Relaxed structures from a DFT study of Ba on Mo's site in MoSe2 (P63/mmc)

They can include metastable forms and reference structures, such as a clean host or a free molecule. Learned potentials proposed many of the starting structures, and made any amorphous part.

A periodic cell (BaMo17Se36, charge -2), relaxed in r2SCAN+rVV10:
54
Lattice="9.916 0 0 4.958 8.5875 0 0 0 13.0926" pbc="T T T"
Se 1.96 0.783 1.435
Se 9.926 4.187 1.433
Se 8.018 0.813 1.454
Se 4.993 0.928 1.496
Se 11.559 6.738 1.515
Se 3.201 3.762 1.648
Se 8.289 6.704 1.615
Se 6.633 3.802 1.66
Se 4.95 6.683 1.662
Mo 3.492 1.795 3.269
Mo 6.458 1.821 3.269
Ba 9.962 1.943 3.271
Mo 4.901 4.723 3.27
Mo 8.28 4.869 3.27
Mo 11.555 4.982 3.27
Mo 6.688 7.588 3.27
Mo 13.086 7.551 3.271
Mo 9.954 7.669 3.27
Se 3.2 3.761 4.89
Se 6.633 3.8 4.878
Se 4.95 6.682 4.881
Se 8.289 6.703 4.925
Se 4.993 0.927 5.042
Se 11.559 6.736 5.026
Se 1.962 0.782 5.104
Se 8.017 0.811 5.088
Se 9.926 4.186 5.11
Se 4.957 4.77 8.144
Se 3.307 1.911 8.161
Se 6.611 1.91 8.16
Se 9.917 1.909 8.152
Se 8.255 4.769 8.158
Se 11.573 4.772 8.159
Se 6.604 7.628 8.159
Se 9.911 7.632 8.159
Se 13.225 7.634 8.156
Mo 1.655 0.955 9.816
Mo 4.961 0.957 9.817
Mo 8.269 0.959 9.816
Mo 3.315 3.823 9.816
Mo 6.604 3.821 9.816
Mo 9.918 3.822 9.815
Mo 4.958 6.672 9.816
Mo 8.261 6.68 9.816
Mo 11.572 6.683 9.814
Se 3.306 1.91 11.473
Se 6.613 1.909 11.475
Se 9.917 1.91 11.479
Se 4.958 4.769 11.487
Se 8.255 4.769 11.471
Se 11.573 4.772 11.47
Se 6.604 7.628 11.474
Se 9.912 7.629 11.472
Se 13.224 7.632 11.472

A periodic cell (BaMo17Se36, charge -2, atomic moments summing to 1.7 μB), relaxed in r2SCAN+rVV10:
54
Lattice="9.916 0 0 4.958 8.5875 0 0 0 13.0926" pbc="T T T"
Se 1.94 0.788 1.437
Se 7.988 0.797 1.44
Se 9.916 4.156 1.445
Se 4.967 0.933 1.546
Se 4.958 6.711 1.65
Se 8.298 6.7 1.578
Se 11.55 6.703 1.552
Se 3.264 3.795 1.655
Se 6.641 3.803 1.651
Mo 3.424 1.822 3.269
Mo 6.493 1.84 3.271
Ba 9.923 1.913 3.27
Mo 4.951 4.766 3.27
Mo 8.269 4.902 3.273
Mo 11.552 4.916 3.271
Mo 6.724 7.572 3.267
Mo 9.929 7.645 3.27
Mo 13.106 7.567 3.269
Se 3.264 3.794 4.885
Se 6.639 3.802 4.89
Se 4.96 6.712 4.89
Se 4.967 0.931 4.994
Se 8.296 6.703 4.963
Se 11.552 6.703 4.989
Se 1.942 0.788 5.097
Se 7.988 0.797 5.099
Se 9.915 4.154 5.102
Se 4.957 4.772 8.145
Se 3.308 1.911 8.159
Se 6.609 1.911 8.159
Se 9.917 1.909 8.152
Se 8.257 4.77 8.158
Se 11.572 4.771 8.156
Se 6.606 7.63 8.16
Se 9.914 7.634 8.158
Se 13.224 7.633 8.157
Mo 1.657 0.957 9.817
Mo 4.961 0.959 9.817
Mo 8.268 0.958 9.816
Mo 3.314 3.823 9.816
Mo 6.606 3.822 9.816
Mo 9.919 3.822 9.815
Mo 4.959 6.674 9.816
Mo 8.263 6.681 9.816
Mo 11.573 6.682 9.814
Se 3.307 1.911 11.475
Se 6.611 1.91 11.475
Se 9.917 1.91 11.479
Se 4.958 4.77 11.486
Se 8.258 4.769 11.471
Se 11.573 4.771 11.471
Se 6.607 7.628 11.473
Se 9.916 7.63 11.474
Se 13.223 7.631 11.472

A periodic cell (BaMo17Se36), relaxed in r2SCAN+rVV10 with forces of up to 0.11 eV/Å left:
54
Lattice="9.916 0 0 4.958 8.5875 0 0 0 13.0926" pbc="T T T"
Se 2.178 0.699 1.395
Se 7.754 0.673 1.367
Se 9.952 4.382 1.415
Se 4.983 0.941 1.574
Se 8.32 6.706 1.63
Se 11.559 6.71 1.595
Se 3.271 3.799 1.696
Se 6.66 3.804 1.715
Se 4.962 6.738 1.722
Ba 9.91 1.893 2.734
Mo 8.282 4.918 3.325
Mo 11.606 4.923 3.349
Mo 6.758 7.572 3.319
Mo 9.942 7.657 3.336
Mo 6.456 1.848 3.354
Mo 3.48 1.867 3.351
Mo 4.946 4.758 3.352
Mo 13.079 7.547 3.35
Se 1.798 0.884 4.955
Se 8.129 0.878 4.969
Se 3.272 3.799 4.982
Se 6.671 3.808 4.959
Se 9.925 3.957 4.963
Se 4.98 6.739 4.952
Se 8.315 6.704 5.046
Se 4.96 0.937 5.102
Se 11.541 6.686 5.086
Se 4.971 4.779 8.142
Se 3.316 1.915 8.157
Se 6.627 1.915 8.154
Se 9.929 1.917 8.156
Se 8.278 4.776 8.155
Se 11.577 4.775 8.156
Se 6.622 7.645 8.155
Se 9.931 7.645 8.159
Se 13.234 7.645 8.153
Mo 1.667 0.967 9.818
Mo 4.976 0.967 9.811
Mo 8.282 0.967 9.815
Mo 3.327 3.83 9.805
Mo 6.621 3.831 9.805
Mo 9.932 3.826 9.818
Mo 4.974 6.683 9.804
Mo 8.279 6.69 9.808
Mo 11.586 6.689 9.809
Se 3.323 1.923 11.463
Se 6.621 1.925 11.461
Se 9.927 1.916 11.482
Se 4.972 4.778 11.472
Se 8.265 4.779 11.462
Se 11.592 4.779 11.462
Se 6.619 7.63 11.462
Se 9.929 7.638 11.467
Se 13.239 7.632 11.459

A periodic cell (BaMo17Se36, atomic moments summing to 1.6 μB), relaxed in r2SCAN+rVV10:
54
Lattice="9.916 0 0 4.958 8.5875 0 0 0 13.0926" pbc="T T T"
Se 2.156 0.658 1.4
Se 7.816 0.698 1.403
Se 9.911 4.423 1.4
Se 4.98 0.933 1.562
Se 8.309 6.716 1.604
Se 11.557 6.724 1.571
Se 3.213 3.764 1.693
Se 6.625 3.795 1.692
Se 4.945 6.687 1.701
Ba 9.953 1.941 2.749
Mo 3.465 1.806 3.346
Mo 6.475 1.836 3.329
Mo 4.915 4.73 3.33
Mo 8.247 4.894 3.304
Mo 11.559 4.952 3.338
Mo 6.705 7.56 3.306
Mo 13.099 7.559 3.326
Mo 9.942 7.655 3.32
Se 6.641 3.805 4.943
Se 4.959 6.696 4.941
Se 1.796 0.874 4.975
Se 8.172 0.901 4.958
Se 3.231 3.779 4.96
Se 9.918 3.996 4.982
Se 8.293 6.699 5.012
Se 4.991 0.922 5.084
Se 11.557 6.725 5.07
Se 4.956 4.77 8.146
Se 3.303 1.906 8.16
Se 6.614 1.907 8.16
Se 9.915 1.909 8.163
Se 8.263 4.768 8.16
Se 11.565 4.769 8.159
Se 6.608 7.635 8.161
Se 9.914 7.633 8.163
Se 13.222 7.638 8.159
Mo 1.654 0.957 9.823
Mo 4.962 0.958 9.815
Mo 8.269 0.959 9.823
Mo 3.313 3.821 9.81
Mo 6.606 3.821 9.811
Mo 9.918 3.82 9.822
Mo 4.96 6.675 9.81
Mo 8.264 6.68 9.815
Mo 11.572 6.682 9.814
Se 3.311 1.914 11.467
Se 6.606 1.915 11.469
Se 9.916 1.91 11.489
Se 4.956 4.769 11.477
Se 8.25 4.771 11.467
Se 11.578 4.772 11.465
Se 6.604 7.622 11.467
Se 9.915 7.63 11.47
Se 13.225 7.625 11.467

A periodic cell (BaMo17Se36, charge +2), relaxed in r2SCAN+rVV10 with forces of up to 0.10 eV/Å left:
54
Lattice="9.916 0 0 4.958 8.5875 0 0 0 13.0926" pbc="T T T"
Se 2.254 0.544 1.421
Se 7.76 0.66 1.395
Se 9.86 4.548 1.449
Se 8.329 6.728 1.515
Se 4.994 0.942 1.603
Se 11.572 6.723 1.606
Se 3.199 3.752 1.721
Se 6.606 3.793 1.718
Se 4.934 6.667 1.719
Ba 9.986 1.945 2.514
Mo 8.188 4.937 3.348
Mo 6.707 7.488 3.342
Mo 9.923 7.641 3.344
Mo 3.444 1.796 3.392
Mo 6.508 1.851 3.365
Mo 4.912 4.728 3.37
Mo 11.545 4.943 3.389
Mo 13.126 7.569 3.359
Se 1.74 0.873 4.923
Se 8.262 0.951 4.89
Se 9.887 3.938 4.928
Se 3.218 3.768 5.003
Se 6.639 3.801 4.991
Se 4.958 6.698 4.988
Se 4.996 0.919 5.092
Se 8.29 6.702 5.089
Se 11.558 6.731 5.086
Se 3.299 1.901 8.131
Se 6.616 1.9 8.13
Se 9.914 1.908 8.139
Se 4.951 4.765 8.119
Se 8.267 4.762 8.131
Se 11.559 4.766 8.131
Se 6.608 7.642 8.134
Se 9.918 7.637 8.136
Se 13.217 7.641 8.131
Mo 1.652 0.961 9.795
Mo 4.964 0.962 9.781
Mo 8.27 0.957 9.794
Mo 3.311 3.817 9.776
Mo 6.606 3.818 9.772
Mo 9.918 3.821 9.793
Mo 4.96 6.677 9.771
Mo 8.268 6.678 9.775
Mo 11.571 6.681 9.779
Se 3.312 1.914 11.436
Se 6.606 1.916 11.435
Se 4.956 4.766 11.437
Se 8.248 4.771 11.431
Se 11.576 4.772 11.435
Se 6.604 7.618 11.428
Se 9.915 7.63 11.436
Se 13.226 7.62 11.433
Se 9.916 1.909 11.464

A periodic cell (BaMo17Se36, charge -1, atomic moments summing to 0.8 μB), relaxed in r2SCAN+rVV10:
54
Lattice="9.916 0 0 4.958 8.5875 0 0 0 13.0926" pbc="T T T"
Se 2.104 0.712 1.39
Se 7.871 0.733 1.391
Se 9.932 4.337 1.39
Se 4.982 0.939 1.563
Se 8.313 6.712 1.633
Se 11.558 6.719 1.587
Se 3.233 3.778 1.687
Se 6.651 3.801 1.688
Se 4.957 6.699 1.695
Ba 9.951 1.935 2.916
Mo 3.476 1.827 3.333
Mo 6.479 1.837 3.32
Mo 4.934 4.736 3.317
Mo 8.279 4.894 3.301
Mo 11.573 4.937 3.326
Mo 6.724 7.579 3.298
Mo 13.097 7.571 3.314
Mo 9.947 7.666 3.318
Se 6.659 3.808 4.928
Se 4.968 6.703 4.924
Se 1.846 0.86 5.016
Se 8.129 0.875 5.007
Se 3.255 3.792 4.951
Se 9.932 4.036 5.028
Se 8.299 6.704 5.002
Se 4.994 0.937 5.08
Se 11.566 6.72 5.054
Se 4.97 4.778 8.144
Se 3.317 1.914 8.161
Se 6.626 1.915 8.16
Se 9.929 1.916 8.159
Se 8.274 4.776 8.159
Se 11.58 4.778 8.159
Se 6.62 7.641 8.159
Se 9.927 7.641 8.162
Se 13.235 7.644 8.157
Mo 1.667 0.964 9.821
Mo 4.975 0.965 9.816
Mo 8.282 0.966 9.82
Mo 3.327 3.83 9.811
Mo 6.619 3.829 9.811
Mo 9.932 3.828 9.82
Mo 4.972 6.681 9.811
Mo 8.276 6.689 9.815
Mo 11.585 6.69 9.814
Se 3.322 1.921 11.468
Se 6.622 1.921 11.47
Se 9.929 1.917 11.484
Se 4.97 4.777 11.48
Se 8.265 4.778 11.468
Se 11.591 4.779 11.467
Se 6.617 7.631 11.469
Se 9.928 7.637 11.473
Se 13.238 7.634 11.469

A periodic cell (BaMo17Se36, charge -1, atomic moments summing to 2.5 μB), relaxed in r2SCAN+rVV10 with forces of up to 0.11 eV/Å left:
54
Lattice="9.916 0 0 4.958 8.5875 0 0 0 13.0926" pbc="T T T"
Se 2.094 0.712 1.404
Se 7.86 0.723 1.386
Se 9.928 4.329 1.419
Se 4.984 0.939 1.595
Se 8.307 6.712 1.607
Se 11.566 6.72 1.596
Se 3.282 3.802 1.68
Se 6.645 3.803 1.685
Se 4.963 6.718 1.692
Ba 9.925 1.907 2.896
Mo 3.423 1.831 3.315
Mo 6.516 1.845 3.314
Mo 4.961 4.769 3.315
Mo 8.274 4.893 3.309
Mo 11.564 4.91 3.314
Mo 6.723 7.58 3.311
Mo 9.937 7.648 3.312
Mo 13.12 7.58 3.318
Se 3.281 3.802 4.936
Se 6.649 3.809 4.939
Se 4.971 6.715 4.94
Se 1.826 0.863 5.02
Se 4.979 0.938 5.033
Se 8.129 0.874 5.022
Se 9.926 4.013 5.017
Se 8.3 6.698 5.008
Se 11.563 6.702 5.032
Se 4.97 4.778 8.147
Se 3.317 1.915 8.161
Se 6.626 1.915 8.16
Se 9.93 1.917 8.162
Se 8.275 4.777 8.159
Se 11.581 4.777 8.159
Se 6.622 7.643 8.161
Se 9.928 7.641 8.163
Se 13.234 7.644 8.16
Mo 1.669 0.965 9.823
Mo 4.975 0.966 9.817
Mo 8.281 0.966 9.822
Mo 3.326 3.83 9.814
Mo 6.62 3.83 9.813
Mo 9.932 3.829 9.822
Mo 4.973 6.683 9.812
Mo 8.277 6.688 9.817
Mo 11.585 6.689 9.816
Se 3.324 1.921 11.472
Se 6.62 1.922 11.472
Se 9.93 1.918 11.487
Se 4.971 4.778 11.48
Se 8.266 4.778 11.47
Se 11.59 4.78 11.471
Se 6.618 7.632 11.47
Se 9.929 7.639 11.474
Se 13.238 7.634 11.469

A periodic cell (BaMo17Se36, charge +1, atomic moments summing to 0.8 μB), relaxed in r2SCAN+rVV10:
54
Lattice="9.916 0 0 4.958 8.5875 0 0 0 13.0926" pbc="T T T"
Se 7.691 0.623 1.396
Se 2.212 0.668 1.423
Se 9.953 4.455 1.435
Se 4.962 0.932 1.581
Se 8.303 6.704 1.632
Se 11.545 6.705 1.58
Se 3.269 3.795 1.704
Se 6.648 3.786 1.727
Se 4.949 6.721 1.73
Ba 9.89 1.893 2.589
Mo 8.271 4.903 3.338
Mo 6.729 7.573 3.334
Mo 9.93 7.644 3.348
Mo 6.453 1.833 3.37
Mo 3.447 1.858 3.372
Mo 4.934 4.747 3.368
Mo 11.601 4.917 3.369
Mo 13.076 7.532 3.367
Se 1.735 0.907 4.933
Se 8.159 0.89 4.939
Se 9.919 3.918 4.94
Se 3.265 3.794 5.009
Se 6.662 3.799 4.978
Se 4.968 6.726 4.974
Se 4.947 0.925 5.109
Se 8.297 6.699 5.055
Se 11.535 6.684 5.105
Se 4.959 4.771 8.142
Se 3.301 1.906 8.155
Se 6.615 1.905 8.152
Se 9.915 1.909 8.16
Se 8.268 4.767 8.154
Se 11.564 4.767 8.155
Se 6.61 7.641 8.155
Se 9.918 7.637 8.157
Se 13.22 7.638 8.153
Mo 1.653 0.961 9.82
Mo 4.964 0.96 9.807
Mo 8.268 0.959 9.816
Mo 3.315 3.822 9.802
Mo 6.609 3.822 9.801
Mo 9.919 3.82 9.818
Mo 4.963 6.678 9.801
Mo 8.267 6.681 9.805
Mo 11.573 6.682 9.806
Se 3.313 1.917 11.46
Se 6.606 1.917 11.459
Se 9.914 1.909 11.487
Se 4.96 4.771 11.467
Se 8.251 4.773 11.46
Se 11.58 4.773 11.459
Se 6.607 7.621 11.459
Se 9.915 7.631 11.464
Se 13.226 7.623 11.457

A periodic cell (BaMo17Se36, charge -4), relaxed in r2SCAN+rVV10:
54
Lattice="9.916 0 0 4.958 8.5875 0 0 0 13.0926" pbc="T T T"
Se 1.93 0.813 1.433
Se 8.011 0.812 1.421
Se 9.93 4.129 1.436
Se 4.978 0.942 1.562
Se 6.641 3.818 1.643
Se 8.291 6.7 1.592
Se 11.568 6.708 1.569
Se 3.291 3.81 1.659
Se 4.973 6.709 1.651
Mo 3.414 1.833 3.273
Mo 6.519 1.86 3.268
Ba 9.916 1.904 3.274
Mo 4.972 4.78 3.272
Mo 8.284 4.878 3.269
Mo 11.557 4.9 3.272
Mo 6.712 7.594 3.277
Mo 9.935 7.646 3.272
Mo 13.138 7.577 3.277
Se 3.292 3.808 4.885
Se 6.644 3.815 4.892
Se 4.974 6.705 4.904
Se 4.981 0.941 4.981
Se 8.294 6.696 4.953
Se 11.567 6.705 4.977
Se 1.931 0.811 5.114
Se 8.014 0.809 5.125
Se 9.932 4.13 5.108
Se 4.971 4.78 8.14
Se 3.321 1.919 8.158
Se 6.623 1.918 8.157
Se 9.931 1.917 8.155
Se 8.268 4.779 8.155
Se 11.587 4.779 8.154
Se 6.619 7.636 8.156
Se 9.928 7.642 8.155
Se 13.237 7.642 8.152
Mo 1.672 0.962 9.819
Mo 4.974 0.968 9.82
Mo 8.279 0.964 9.819
Mo 3.329 3.831 9.819
Mo 6.617 3.829 9.819
Mo 9.931 3.833 9.819
Mo 4.971 6.681 9.819
Mo 8.275 6.686 9.819
Mo 11.588 6.687 9.817
Se 3.321 1.919 11.485
Se 6.626 1.917 11.485
Se 9.93 1.917 11.483
Se 4.972 4.779 11.498
Se 8.269 4.778 11.482
Se 11.586 4.779 11.48
Se 6.62 7.635 11.482
Se 9.929 7.639 11.482
Se 13.237 7.639 11.48

A periodic cell (BaMo17Se36, charge -3, atomic moments summing to 0.9 μB), relaxed in r2SCAN+rVV10:
54
Lattice="9.916 0 0 4.958 8.5875 0 0 0 13.0926" pbc="T T T"
Se 1.937 0.789 1.427
Se 8.023 0.817 1.436
Se 9.915 4.16 1.428
Se 4.986 0.931 1.535
Se 11.563 6.725 1.547
Se 6.626 3.807 1.649
Se 8.285 6.701 1.599
Se 3.237 3.779 1.661
Se 4.956 6.689 1.651
Mo 3.437 1.792 3.269
Mo 6.501 1.844 3.268
Ba 9.941 1.929 3.271
Mo 4.933 4.751 3.27
Mo 8.267 4.874 3.269
Mo 11.531 4.939 3.27
Mo 6.69 7.583 3.271
Mo 13.125 7.571 3.273
Mo 9.94 7.656 3.27
Se 3.237 3.779 4.878
Se 6.628 3.806 4.886
Se 4.956 6.687 4.894
Se 8.286 6.699 4.941
Se 4.987 0.93 5.004
Se 11.562 6.723 4.994
Se 1.939 0.788 5.112
Se 8.024 0.814 5.105
Se 9.915 4.159 5.114
Se 4.957 4.771 8.141
Se 3.308 1.911 8.158
Se 6.611 1.91 8.157
Se 9.918 1.91 8.151
Se 8.255 4.769 8.156
Se 11.572 4.772 8.155
Se 6.605 7.629 8.157
Se 9.913 7.633 8.155
Se 13.224 7.635 8.153
Mo 1.657 0.955 9.816
Mo 4.961 0.957 9.817
Mo 8.269 0.958 9.816
Mo 3.316 3.823 9.816
Mo 6.603 3.821 9.816
Mo 9.918 3.823 9.815
Mo 4.957 6.672 9.816
Mo 8.261 6.68 9.816
Mo 11.572 6.683 9.814
Se 3.307 1.91 11.477
Se 6.613 1.909 11.479
Se 9.918 1.91 11.48
Se 4.958 4.769 11.491
Se 8.256 4.769 11.473
Se 11.573 4.772 11.473
Se 6.604 7.628 11.476
Se 9.914 7.63 11.476
Se 13.224 7.632 11.474

A periodic cell (BaMo37Se76, charge -2, atomic moments summing to 1.7 μB), relaxed in r2SCAN+rVV10 with forces of up to 0.12 eV/Å left:
114
Lattice="-11.5687 -8.5875 0 -13.2214 5.725 0 -6.6107 0 -13.0926" pbc="T T T"
Se -18.187 -4.329 -11.62
Se -29.395 -2.123 -11.609
Se -8.593 0.754 -11.593
Se -24.712 -4.799 -11.488
Se -26.299 -1.975 -11.499
Se -13.276 -1.972 -11.487
Se -10.023 -1.996 -11.49
Se -23.083 -1.922 -11.484
Se -16.512 -1.756 -11.499
Se -19.86 -1.743 -11.496
Se -24.839 0.908 -11.485
Se -11.688 0.889 -11.493
Se -21.514 1.011 -11.484
Se -18.191 1.035 -11.488
Se -14.866 0.954 -11.503
Se -16.417 3.739 -11.495
Se -21.406 -4.812 -11.432
Se -14.969 -4.832 -11.427
Se -19.836 3.867 -11.445
Mo -14.691 -6.813 -9.819
Ba -18.15 -6.641 -9.819
Mo -26.345 -3.87 -9.819
Mo -13.272 -3.872 -9.819
Mo -23.077 -3.832 -9.819
Mo -19.834 -3.593 -9.82
Mo -16.539 -3.59 -9.819
Mo -8.405 -1.07 -9.82
Mo -24.727 -0.993 -9.819
Mo -11.657 -1.017 -9.819
Mo -21.494 -0.874 -9.819
Mo -14.865 -0.912 -9.819
Mo -18.185 -0.842 -9.82
Mo -10.077 1.795 -9.819
Mo -23.218 1.87 -9.819
Mo -16.479 1.889 -9.82
Mo -13.253 1.885 -9.819
Mo -19.852 1.96 -9.82
Mo -18.032 4.648 -9.82
Se -21.405 -4.811 -8.207
Se -14.968 -4.832 -8.211
Se -11.617 -4.817 -8.153
Se -13.276 -1.971 -8.151
Se -23.083 -1.922 -8.154
Se -21.513 1.011 -8.154
Se -18.191 1.036 -8.152
Se -13.143 3.789 -8.151
Se -19.836 3.867 -8.195
Se -26.298 -1.974 -8.139
Se -10.022 -1.996 -8.149
Se -16.512 -1.755 -8.139
Se -19.859 -1.743 -8.143
Se -11.687 0.889 -8.146
Se -14.866 0.954 -8.136
Se -16.417 3.74 -8.144
Se -16.173 -7.849 -8.029
Se -18.187 -4.328 -8.019
Se -8.593 0.755 -8.046
Se -18.177 -6.678 -4.952
Se -14.865 -6.678 -4.933
Se -11.567 -6.679 -4.919
Se -23.136 -3.812 -4.93
Se -19.84 -3.813 -4.935
Se -16.519 -3.814 -4.937
Se -13.219 -3.819 -4.931
Se -9.92 -3.819 -4.929
Se -21.489 -0.955 -4.928
Se -18.18 -0.954 -4.933
Se -14.871 -0.953 -4.932
Se -11.568 -0.955 -4.935
Se -8.26 -0.96 -4.938
Se -4.959 -0.96 -4.936
Se -19.831 1.908 -4.936
Se -16.527 1.909 -4.931
Se -13.222 1.91 -4.933
Se -9.92 1.915 -4.938
Se -14.874 4.775 -4.93
Mo -13.221 -7.633 -3.261
Mo -21.486 -4.769 -3.27
Mo -18.178 -4.768 -3.285
Mo -14.873 -4.769 -3.273
Mo -11.568 -4.77 -3.26
Mo -8.26 -4.769 -3.275
Mo -23.136 -1.908 -3.259
Mo -19.832 -1.907 -3.272
Mo -16.525 -1.908 -3.274
Mo -13.22 -1.908 -3.272
Mo -9.914 -1.907 -3.275
Mo -6.609 -1.911 -3.272
Mo -18.18 0.955 -3.273
Mo -14.873 0.955 -3.273
Mo -11.569 0.955 -3.275
Mo -8.262 0.955 -3.287
Mo -4.957 0.954 -3.284
Mo -16.526 3.817 -3.272
Mo -13.221 3.816 -3.274
Se -14.881 -6.677 -1.612
Se -11.569 -6.678 -1.594
Se -23.139 -3.822 -1.607
Se -19.828 -3.818 -1.615
Se -16.528 -3.818 -1.615
Se -13.227 -3.813 -1.609
Se -9.908 -3.813 -1.611
Se -6.611 -3.818 -1.61
Se -18.177 -0.954 -1.614
Se -14.874 -0.953 -1.614
Se -11.567 -0.953 -1.614
Se -4.958 -0.951 -1.615
Se -21.479 -0.949 -1.609
Se -8.261 -0.95 -1.619
Se -16.527 1.908 -1.614
Se -13.22 1.909 -1.611
Se -9.912 1.905 -1.619
Se -6.611 1.91 -1.627
Se -14.872 4.766 -1.608

A periodic cell (BaMo37Se76), relaxed in r2SCAN+rVV10 with forces of up to 0.10 eV/Å left:
114
Lattice="-11.5687 -8.5875 0 -13.2214 5.725 0 -6.6107 0 -13.0926" pbc="T T T"
Se -18.171 -4.117 -11.69
Se -29.152 -2.224 -11.698
Se -8.873 0.602 -11.701
Se -10.089 -2.064 -11.458
Se -19.866 -1.698 -11.46
Se -11.778 0.88 -11.456
Se -16.359 3.69 -11.454
Se -24.705 -4.799 -11.422
Se -21.416 -4.806 -11.437
Se -14.91 -4.797 -11.446
Se -26.216 -1.977 -11.45
Se -13.285 -1.956 -11.429
Se -23.064 -1.911 -11.422
Se -16.488 -1.703 -11.447
Se -24.811 0.901 -11.42
Se -21.499 1.011 -11.42
Se -18.191 1.04 -11.43
Se -14.876 0.96 -11.414
Se -19.83 3.917 -11.426
Ba -18.2 -6.71 -10.5
Mo -14.677 -6.77 -9.841
Mo -26.339 -3.864 -9.76
Mo -13.254 -3.859 -9.774
Mo -23.068 -3.828 -9.77
Mo -19.829 -3.599 -9.823
Mo -16.517 -3.618 -9.832
Mo -8.472 -1.074 -9.826
Mo -11.661 -1.017 -9.761
Mo -18.185 -0.843 -9.763
Mo -10.119 1.804 -9.832
Mo -19.841 1.974 -9.772
Mo -17.969 4.677 -9.818
Mo -24.704 -0.987 -9.745
Mo -21.48 -0.878 -9.746
Mo -14.86 -0.914 -9.738
Mo -23.193 1.863 -9.743
Mo -16.506 1.891 -9.736
Mo -13.255 1.898 -9.733
Se -16.35 -7.722 -8.238
Se -21.386 -4.826 -8.191
Se -14.951 -4.825 -8.194
Se -18.179 -4.592 -8.249
Se -6.609 -1.785 -8.198
Se -8.449 0.841 -8.23
Se -11.61 -4.809 -8.084
Se -13.268 -1.975 -8.082
Se -10.011 -1.975 -8.084
Se -26.339 -1.95 -8.1
Se -23.067 -1.929 -8.083
Se -19.833 -1.797 -8.091
Se -16.528 -1.817 -8.095
Se -11.651 0.896 -8.081
Se -21.48 1.018 -8.083
Se -18.213 1.032 -8.08
Se -14.877 0.957 -8.053
Se -16.426 3.773 -8.079
Se -13.131 3.811 -8.082
Se -18.179 -6.677 -4.947
Se -14.867 -6.682 -4.929
Se -11.566 -6.677 -4.899
Se -23.134 -3.807 -4.922
Se -19.831 -3.812 -4.937
Se -16.527 -3.812 -4.939
Se -13.215 -3.819 -4.92
Se -9.923 -3.818 -4.917
Se -21.49 -0.953 -4.918
Se -18.179 -0.952 -4.929
Se -14.871 -0.953 -4.926
Se -11.57 -0.954 -4.925
Se -8.266 -0.954 -4.937
Se -4.955 -0.953 -4.937
Se -19.832 1.914 -4.931
Se -16.526 1.91 -4.926
Se -13.221 1.909 -4.927
Se -9.919 1.909 -4.937
Se -14.873 4.779 -4.921
Mo -21.48 -4.771 -3.274
Mo -18.178 -4.768 -3.281
Mo -14.879 -4.767 -3.276
Mo -8.257 -4.764 -3.27
Mo -19.827 -1.907 -3.271
Mo -16.525 -1.907 -3.272
Mo -13.221 -1.905 -3.266
Mo -9.913 -1.902 -3.268
Mo -6.609 -1.904 -3.275
Mo -18.18 0.958 -3.271
Mo -14.873 0.957 -3.268
Mo -11.568 0.957 -3.269
Mo -8.262 0.957 -3.282
Mo -4.961 0.956 -3.279
Mo -16.529 3.818 -3.27
Mo -13.218 3.815 -3.272
Mo -13.223 -7.632 -3.25
Mo -11.568 -4.767 -3.245
Mo -23.133 -1.907 -3.246
Se -14.892 -6.669 -1.616
Se -11.57 -6.679 -1.575
Se -23.133 -3.833 -1.61
Se -19.827 -3.818 -1.614
Se -16.531 -3.816 -1.614
Se -13.24 -3.809 -1.608
Se -9.9 -3.806 -1.607
Se -6.607 -3.81 -1.609
Se -18.175 -0.952 -1.612
Se -14.877 -0.951 -1.609
Se -11.567 -0.95 -1.607
Se -21.467 -0.943 -1.609
Se -8.258 -0.946 -1.616
Se -4.96 -0.949 -1.613
Se -16.529 1.908 -1.611
Se -13.22 1.91 -1.607
Se -9.911 1.907 -1.617
Se -6.614 1.912 -1.623
Se -14.873 4.756 -1.611
